First-principles data

Calculations on GaMg2PN4 in #31 (+1.6% equibiaxial strain in (001)) with M05 yield a computed bandgap energy of 5.02 eV. Calculations on NiAlW2 in #25 with optB88-vdW yield a computed bandgap energy of 0.00 eV. With HSE, we obtain for NbTi3 in #38 a computed bandgap energy of 0.00 eV. Measurements on NbTi3 (phase not stated) find a band gap of 0 eV (a metal, no gap). Calculations on Mo3Ta in #71 with vdW-DF-C09 yield a computed bandgap energy of 0.00 eV. Calculations on Au4Ti in #87 (+2.4% equibiaxial strain in (110)) with r²SCAN yield a computed bandgap energy of 0.00 eV. With SCAN+rVV10, we obtain for LaSi2NbO8 in #82 a computed bandgap energy of 2.78 eV. Calculations on SrCa2As2 in P-3m1 (-1.2% biaxial strain in the (0001) plane) with HSE yield a computed bandgap energy of 2.28 eV. Calculations on PdIr2Ti3 in #123 with HSE yield a computed bandgap energy of 0.00 eV. Calculations on Al3Cu2PtIr2 in #35 with HSE12s yield a computed bandgap energy of 0.00 eV. With WC, we obtain for Ti2RhAl8 in P4/mmm a computed bandgap energy of 0.00 eV. With TASK, we obtain for C54 TiGe2 (-1.5% uniaxial deformation along [001]) a computed bandgap energy of 0.00 eV. As measured, unstrained TiGe2 (Fddd) has a band gap of 0 eV (metallic, no gap). Calculations on ZnCdCa2Se4 in #160 with DFT-LDA yield a computed bandgap energy of 1.09 eV. With r²SCAN+rVV10, we obtain for MgCrO4 in Cmcm a computed bandgap energy of 2.55 eV. With HSE, we obtain for Ga2Co3Sr in #191 (cell parameters taken from SrIr3Ga2) a computed bandgap energy of 0.00 eV. Calculations on LaScTa2O8 in C2 (-3% biaxial strain in the (100) plane, other dimensions held) with GW (G0W0 from HSE06) yield a computed bandgap energy of 6.00 eV. With r²SCAN+D3(BJ), we obtain for GaCl2Br in #12 a computed bandgap energy of 4.24 eV. Calculations on C40 CrSi2 in #180 ((0001) in-plane biaxial strain of -3%, no out-of-plane cell relaxation) with AM05 yield a computed bandgap energy of 0.41 eV. Measurements on unstrained CrSi2 (P6222) find a band gap of 0.35 eV. Calculations on MgCs2H4 in #139 (+2.4% equibiaxial strain in (100)) with HSE yield a computed bandgap energy of 3.88 eV. With r²SCAN+rVV10, we obtain for Hf5S2Se6Te2 in #156 a computed bandgap energy of 0.00 eV. Calculations on Ga3InAu4Hf4 in #215 (pressurized to 2 GPa) with DD-r²SCANH yield a computed bandgap energy of 0.84 eV. With DFT-LDA, we obtain for Hf2Sn3S10 in P-3m1 (+1.8% shear strain between [11-20] and [0001]) a computed bandgap energy of 0.90 eV. Calculations on TiAg2BaF8 in #10 (pressurized to 2 GPa) with HISS yield a computed bandgap energy of 4.29 eV. Calculations on AgKF2 in #166 with r²SCAN+D4+SOC yield a computed bandgap energy of 2.84 eV. With PBEsol+D3(BJ), we obtain for In3As2Sb in P31m a computed bandgap energy of 0.00 eV.